DFT results

orthorhombic ScNiSi3 (space group Cmmm) / GGA-PBE / cell volume per atom 15.3 A^3/atom
rhombohedral Pt3CoAl4 (space group R3) / r²SCAN / cell volume per atom 13.9 A^3/atom
tetragonal GeScSbSe2Te2 (space group I-4m2), uniaxially strained by -1.2% along [001] / r²SCAN / cell volume per atom 27.8 A^3/atom
tetragonal SrPdZnGe2 (space group I-4m2), uniaxially strained by +3% along [100] / GGA-PBE / cell volume per atom 20.7 A^3/atom
orthorhombic WMo2 (space group Fmmm), uniaxially strained by +2% along [001] / PET-OMat-S (machine-learned potential) / cell volume per atom 16.1 A^3/atom
Li4AgF5 (space group C2/m), +0.75% biaxial strain in the (001) plane / PET-MAD-S 1.6+D3(BJ) (machine-learned potential) / cell volume per atom 9.6 A^3/atom
orthorhombic LiAlNb2O6 (space group Pmm2) / MACE-MPA-0 (machine-learned potential) / cell volume per atom 12.2 A^3/atom
monoclinic Sc8P3I3 (space group C2/m), uniaxially strained by -1.5% along [001] / r²SCAN / cell volume per atom 23.6 A^3/atom
ZnSbAsO (space group P4/nmm), at 3 GPa / GGA-PBEsol / cell volume per atom 16.1 A^3/atom
RhCuAl4 (space group I422) / MACE-MPA-0 (machine-learned potential) / cell volume per atom 15.2 A^3/atom
rhombohedral Be2Zn3S3Se2 (space group R3m) / PET-OMAD-S (machine-learned potential) / cell volume per atom 18.4 A^3/atom
monoclinic RuIrSi2 (space group P2_1) / MACE-MPA-0 (machine-learned potential) / cell volume per atom 13.1 A^3/atom
orthorhombic lanthanum dititanate (space group Cmc2_1) / PET-OMat-S (machine-learned potential) / cell volume per atom 13.0 A^3/atom [experiment: La2Ti2O7 (P21): volume = 12.65 Å³/atom (diffraction)]
Ba2ZrTiO6 (space group P4mm), -3.6% biaxial strain in the (001) plane / MACE-MPA-0+D3(BJ) (machine-learned potential) / cell volume per atom 13.9 A^3/atom
orthorhombic Cd7S3Se2Te2 (space group Imm2), -0.5% biaxial strain parallel to (010) / Stillinger-Weber (force field) / cell volume per atom 27.9 A^3/atom
orthorhombic CaZnAsI (space group Pmm2) / GGA-PBEsol / cell volume per atom 33.9 A^3/atom
tetragonal Rb2TaNbO6 (space group P4/mmm) / GGA-PBE / cell volume per atom 13.5 A^3/atom
Sr2Fe2OS2F2 (space group I4/mmm), spins alternating (101) planes / GGA-PBE / cell volume per atom 16.3 A^3/atom [experiment: Sr2Fe2OS2F2 (I4/mmm): volume = 16.32 Å³/atom (293 K, diffraction)]
rhombohedral Ba2LaTaO6 (space group R-3), +1.5% biaxial strain parallel to (0001) / r²SCAN / cell volume per atom 16.5 A^3/atom
orthorhombic Na5GdO4 (space group Pmmn) / PBE+U / cell volume per atom 16.9 A^3/atom
trigonal TaSiC2 (space group P3m1) / PET-MAD-S 1.6 (machine-learned potential) / cell volume per atom 12.2 A^3/atom
tetragonal PbLa2ZrO6 (space group I-42m) / SevenNet-l3i5 (machine-learned potential) / cell volume per atom 17.2 A^3/atom
IrPd2NiGe2 (space group P-4m2), -2.4% uniaxial strain along [100] / GGA-PBEsol / cell volume per atom 14.2 A^3/atom
trigonal Sn2GeSi (space group P3m1), under an applied pressure of 3 GPa / PET-OMat-S (machine-learned potential) / cell volume per atom 27.5 A^3/atom